Simulation summary

## LaHf2Al4 [I4/mmm], on the lattice of LaNb2Al4
HSE06 results
theoretical band gap E$_g$: 0.00 eV

## Mg5 S1 Se1 Te3 [R3m], +0.8% [0001] uniaxial strain
HSE06 results
theoretical band gap E$_g$: 2.47 eV

## 6H-ZnS [P63mc], at 3 GPa
r2SCANh results
theoretical band gap E$_g$: 3.60 eV
lab value: ZnS (6H, P63mc) at ambient pressure: band gap 3.84 eV

## TaVN2 [Pmma]
PBEsol results
theoretical band gap E$_g$: 0.00 eV

## Cl1 Ge1 H3 [Cmc2$_1$], under 4.5 GPa pressure
HISS results
theoretical band gap E$_g$: 6.51 eV

## Ni2 Ru1 W1 [I4/mmm]
LDA results
theoretical band gap E$_g$: 0.00 eV

## B2 O6 Sr1 Tl1 [R$\bar{3}$]
HSE06 results
theoretical band gap E$_g$: 0.00 eV

## Ti2Fe [Cmcm]
PBEsol results
theoretical band gap E$_g$: 0.00 eV

## Al2 O6 Sn1 Zn1 [P$\bar{3}$m1], biaxially strained by +2.4% in the (0001) plane, cell otherwise fixed
HSE06+D3(BJ) results
theoretical band gap E$_g$: 0.40 eV

## Ge1 Sn1 [C2/m], under 2 GPa pressure
HSEsol results
remark: doubtful
theoretical band gap E$_g$: 0.32 eV

## Bi1 Cl6 In1 Na2 [R3]
HSE06 results
theoretical band gap E$_g$: 3.79 eV

## AlTi5 [P-6m2], at 10 GPa
HSE06 results
theoretical band gap E$_g$: 0.00 eV

## orthorhombic BeSiN2 [Pna21], +1.6% biaxial strain in the (001) plane
GW (G0W0@r2SCAN) results
theoretical band gap E$_g$: 7.03 eV

## Si4 Ta1 Ti2 Zr1 [Pm]
HSE06 results
theoretical band gap E$_g$: 0.00 eV

## Cd3 S4 Zn1 [P$\bar{4}$3m]
PBEsol results
theoretical band gap E$_g$: 1.21 eV

## Rh3 Zn1 [P$\bar{6}$m2]
HSE03 results
theoretical band gap E$_g$: 0.00 eV

## Cd4 S3 Se1 [I4/mmm], -2% [100] uniaxial strain
HISS results
theoretical band gap E$_g$: 1.16 eV

## Cu1 F3 [P6$_3$22]
GAM results
theoretical band gap E$_g$: 0.00 eV

## Cd1 Pt2 Si2 [C2/m], constrained to the MgPt$_2$Si$_2$ lattice
r2SCAN+rVV10 results
theoretical band gap E$_g$: 0.00 eV

## Au4 Nb1 [I4/m], ε = -2.4% along [001], all other strain components zero
HSE06 results
theoretical band gap E$_g$: 0.00 eV

## ZrAg2Au [I4/mmm]
HSE06 results
theoretical band gap E$_g$: 0.00 eV

## Ba2 O1 Te1 [P4/nmm], applied [001]–[100] shear of +4.5%
r2SCAN results
theoretical band gap E$_g$: 2.19 eV
lab value: unstrained Ba2 O1 Te1 (P4/nmm): band gap 2.93 eV (single crystal, optical absorption edge)

## Sn4SSe7 [P3m1]
optB88-vdW results
theoretical band gap E$_g$: 0.60 eV

## InAl3P4 [Amm2]
M11 results
theoretical band gap E$_g$: 6.19 eV

## Al1 Ni1 Rh1 Zn1 [Imm2]
HSE06 results
theoretical band gap E$_g$: 0.00 eV

## Sc2AgAl [P4/mmm]
HSE06 results
theoretical band gap E$_g$: 0.00 eV

## C2 N1 O3 Y6 [C2/m], under 6 GPa pressure
r2SCAN-L results
theoretical band gap E$_g$: 0.00 eV

## Bi1 Ge2 Sb1 Se5 [Cm]
LAK results
theoretical band gap E$_g$: 0.23 eV

## Al1 Cu2 Ru1 [Pmmm]
HSE06 results
theoretical band gap E$_g$: 0.00 eV

## TaCu2Al3 [P4mm]
HSE06 results
theoretical band gap E$_g$: 0.00 eV

## Al1 In1 Zr6 [Pm$\bar{3}$]
HSE06 results
theoretical band gap E$_g$: 0.00 eV

## Br3 Cs1 In1 [Imm2]
HSE06 results
theoretical band gap E$_g$: 3.62 eV